Li8IrO6 (R-3): theory against experiment

Lattice constant c. Calculations give 14.92 Å with PBEsol and 14.91 Å with r²SCAN. In the lab it is 15.058 Å (X-ray diffraction).

Lattice constant a. Calculations give 5.381 Å with PBEsol and 5.387 Å with r²SCAN. Experiment gives 5.415 Å (X-ray diffraction).